First-principles data

Calculations on NiAgCu2 (P21/m) (-2% biaxial strain in the (010) plane) with LDA+SOC yield a mean density of states in a window of roughly ±0.2 eV centred on EF of 0.468 states/eV per atom.

Calculations on NbWMo2 (Pm) (biaxial ε∥ = -2%, (001) plane) with DFT-PBEsol yield a mean density of states in a window of roughly ±0.2 eV centred on EF of 0.431 states/eV per atom, a ΔE vs. the undeformed cell of 17.11 meV per atom and an average in-plane stress (σxx + σyy)/2 (tensile > 0) of -8.754 GPa.

Calculations on LiBi2 (Cmcm) with WC yield a mean density of states in a window of roughly ±0.2 eV centred on EF of 0.413 states/eV per atom.

With DFT-PBEsol, we obtain for Si3C (R3m) (-2% uniaxial strain along [0001]) a mean density of states in a window of roughly ±0.2 eV centred on EF of 0.209 states/eV per atom and an average Fermi velocity of 7.617 10⁵ m/s.

With DFT-PBE, we obtain for Nb2W3C2N3 (P-6m2) (biaxial ε∥ = -2%, (0001) plane) a mean density of states in a window of roughly ±0.2 eV centred on EF of 0.298 states/eV per atom, a ΔE vs. the undeformed cell of 20.40 meV per atom and an average in-plane stress (σxx + σyy)/2 (tensile > 0) of -15.60 GPa.

Calculations on PdMnSb (F-43m) (on the lattice of NiMnSb) with DFT-PBE yield a mean density of states in a window of roughly ±0.2 eV centred on EF of 0.209 states/eV per atom, an average Fermi velocity of 9.518 10⁵ m/s, a spin polarisation near the Fermi level of 96.56 % and a highest spin moment of any atom of 3.731 μ_B. As measured, unstrained PdMnSb (F-43m) has an ordered moment of 3.95 μB (for Mn, XMCD sum rules).

With DFT-PBE, we obtain for NbNiAl2 (I-4m2) a mean density of states in a window of roughly ±0.2 eV centred on EF of 0.845 states/eV per atom and an average Fermi velocity of 2.963 10⁵ m/s.

Calculations on Ge5Si3C2 (R3m) (biaxial ε∥ = -1.5%, (0001) plane) with DFT-PBE yield a mean density of states in a window of roughly ±0.2 eV centred on EF of 0.142 states/eV per atom.